First-principles data

Compound	Space group	System	Theory	Remark	Result	measured
Na2Cs	P63/mmc	-	PET-OMAD-S (machine-learned potential)	-	lowest optical-branch frequency at the BZ center (negative for an imaginary mode) 19.82 1/cm	-
intermetallic Mo2Co	I4/mcm	-	PBEsol	-	ρλ perpendicular to the c-axis 9.615 10⁻¹⁶ Ω m²; ρλ figure of merit for c-axis transport 6.753 10⁻¹⁶ Ω m²; Poisson's ratio (Voigt–Reuss–Hill average) 0.317; longitudinal acoustic velocity (polycrystalline average) 6.598 km/s; speed of sound (shear waves, polycrystal) 3.418 km/s; Debye temperature from elastic wave velocities 477.1 K	-
TiCuGeSi	P4/nmm	-	r²SCAN+SOC	-	mean density of states in a window of roughly ±0.2 eV centred on EF 0.489 states/eV per atom	-
hcp Ar	P63/mmc	at 4 GPa	HSE06+D3	-	ΔV/V -35.85 %	-
LiFeF4	Cmmm	-	PBEsol	-	magnetization M 0.00 μB/atom	-
TiMoSiC3	P3m1	-	r2SCAN	-	lowest optical-branch frequency at the BZ center (negative for an imaginary mode) 80.59 1/cm	-
Si4Ge3Sn	Pm	-	PET-OMat-S (machine-learned potential)	-	volume per atom 23.3 Å³ per atom	-
ordered InSb0.75P0.25	Cm	-	PET-MAD-S 1.6 (machine-learned potential)	-	formation energy from the elements -0.22 eV/atom	-
TaW4Nb	P-3m1	-	r2SCAN	-	ρλ figure of merit for c-axis transport 9.021 10⁻¹⁶ Ω m²	-
Al3InSb2P2	P3m1	+1.5% axial strain along [1-100] at fixed cross-section	PBEsol	-	lowest optical-branch frequency at the BZ center (negative for an imaginary mode) 38.81 1/cm	-
intermetallic HfTaPt10	C2/m	(001) biaxial strain, ε = -2%	PBEsol	-	lowest optical-branch frequency at the BZ center (negative for an imaginary mode) 74.45 1/cm	-
GeSn4SeTe4	I4mm	-	PET-OMAD-S (machine-learned potential)	-	formation energy from the elements -0.27 eV/atom	-
cesium vanadium fluoride Cs2VF4	I4/mmm	-	LDA	-	formation energy from the elements -3.02 eV/atom	-
L12 Co3Ta	-	(111) biaxial strain, ε = +2.4%	HSE06	-	volume per atom 11.9 Å³ per atom	unstrained Co3Ta (Pm-3m): volume 12.36 Å³/atom (diffraction)
Al3In2As4Sb	Cm	-	HSE06	-	theoretical direct band gap 1.447 eV	-
InSbF6	C2/m	-	PBEsol	without LO-TO splitting	highest optical phonon frequency at Γ 537 1/cm	-
GaAlB2N4	R3m	at 5 GPa	MACE-MPA-0 (machine-learned potential)	-	volume per atom 8.2 Å³ per atom	-
cadmium tin sulfide CdSnS3	R-3	-	MACE-MPA-0+D3(BJ) (machine-learned potential)	-	formation energy from the elements -0.55 eV/atom	-
Zr3HfGe2N2	P3m1	-	r2SCAN	-	intrinsic resistivity at 300 K 23.7 μΩ-cm	-
GaGeO3	P-31m	uniaxially strained by -1.2% along [11-20]	SevenNet-0 (machine-learned potential)	-	volume per atom 13.0 Å³ per atom	-
lutetium aluminum gallium nitride LuAl2Ga2N5	R3m	-	r2SCAN	-	total (electronic + ionic) dielectric constant 10.0	-
intermetallic NbMo2Rh	Ama2	-	HSE06	-	volume per atom 15.6 Å³ per atom	-
Ga6N2SbAs3	P1	-	PET-OMAD-S (machine-learned potential)	-	speed of sound (shear waves, polycrystal) 2.860 km/s; Debye temperature from elastic wave velocities 354.8 K	-
titanium platinum phosphide TiPt5P	P4/mmm	under +0.75% shear between [110] and [001]	HSE06	without LO-TO splitting	highest optical phonon frequency at Γ 353 1/cm	-
cesium sodium indium iodide Cs2NaInI4	P2/m	-	r2SCAN	without LO-TO splitting	highest optical phonon frequency at Γ 105 1/cm	-
cesium rubidium lithium iodide CsRbLi2I4	Imm2	(100) biaxial strain, ε = -1%	PBEsol	-	⟨ε∞⟩ 3.240; n∞ (orientational average) 1.800	-
Mn3HgSTe3	Amm2	in the HgZn3STe3 lattice	r²SCAN+rVV10	-	magnetization M 1.87 μB/atom	-
ordered Mg0.25Cd0.75S	R3m	-	r2SCAN	-	lowest optical-branch frequency at the BZ center (negative for an imaginary mode) 34.44 1/cm; ⟨ε∞⟩ 4.985; n∞ (orientational average) 2.233	-
Ti2VSi2	P4/mbm	-	MS-PBEl	-	mean density of states in a window of roughly ±0.2 eV centred on EF 0.509 states/eV per atom	-
intermetallic SrPtZn	P4/nmm	-	r2SCAN	-	intrinsic resistivity at 300 K 13.4 μΩ-cm	-
niobium vanadium boride NbVB2	Pmc21	-	SG4	-	theoretical bandgap 0.00 eV	-
K2MgSiS4	I-42m	-	LDA	-	volume per atom 21.7 Å³ per atom	-